[GGA-PBEsol] BeNa2P2Sn [P3m1]: formation energy from the elements = -0.4 eV atom⁻¹
[MEAM (force field)] TiC [P63/mmc]: average volume per atom = 11 Å3/atom; vs observed: TiC (Fm-3m): volume = 10.13 Å³/atom (diffraction)
[r²SCAN] B3In2NSb4 [R3m]: D(E) averaged from about 0.2 eV below to about 0.2 eV above E_F = 0.252 states/eV per atom
[GGA-PBEsol] Ca10SeSTe8 [C222]: average volume per atom = 36 Å3/atom